zinc-blende ZnSe (space group F-43m)
functional: LDA
remark: without LO-TO splitting
highest zone-center phonon: 221 cm⁻¹
experimental value: highest zone-centre phonon = 207 cm⁻¹ (zincblende, Raman scattering)

RbSiTe2 (space group I4/mcm)
functional: PBEsol
density of states within about 0.2 eV of the Fermi level: 0.279 states/eV per atom